Computed values

formula & symmetry & case & functional & polycrystalline longitudinal elastic wave velocity v_l [km s⁻¹] & transverse sound velocity v_t of the polycrystalline aggregate [km s⁻¹] & Θ_D (elastic) [K] & experiment \\
\hline
ZrIr7 intermetallic & Fm-3m & - & GFN1-xTB (tight binding) & 4.066 & 2.288 & 298.1 & - \\
PdFe8Pt3 intermetallic & P2/m & - & r2SCAN & 4.665 & 2.030 & 287.6 & - \\
CoNiAs (cobalt nickel arsenide) & F-43m & - & PET-OMat-S (machine-learned potential) & 5.406 & 2.599 & 367.7 & - \\
Ir7Pb intermetallic & Fm-3m & - & r2SCAN & 5.040 & 2.822 & 377.6 & - \\
CuBSSe & Cc & - & PBEsol & 6.144 & 3.404 & 456.5 & - \\
Ba2UMgS6 (barium uranium magnesium sulfide) & Fm-3m & - & SevenNet-l3i5 (machine-learned potential) & 4.455 & 2.230 & 251.7 & - \\
Y3FeIn intermetallic & Pm-3m & - & PET-OMat-S (machine-learned potential) & 3.661 & 1.750 & 194.7 & - \\
Ru4Co2PtNi & Amm2 & - & r2SCAN & 5.816 & 3.112 & 441.8 & - \\
BaSrHgSi (barium strontium mercury silicide) & F-43m & - & PBEsol & 3.254 & 1.885 & 199.2 & - \\
MnFeCoPt intermetallic & I-4m2 & in the MnFeCoNi lattice & PBEsol & 6.774 & 3.609 & 550.6 & - \\
MgAgAs-type LuNiSb & - & - & SevenNet-0 (machine-learned potential) & 3.915 & 1.914 & 233.7 & longitudinal speed of sound 4.5 km/s (polycrystal, 295 K, ultrasonic pulse measurement), transverse speed of sound 2.585 km/s (polycrystal, 295 K, ultrasonic pulse measurement) \\
Sn2CdS3 (tin cadmium sulfide) & Cmmm & ordered, space group Cmmm & PBEsol & 4.382 & 2.331 & 275.6 & - \\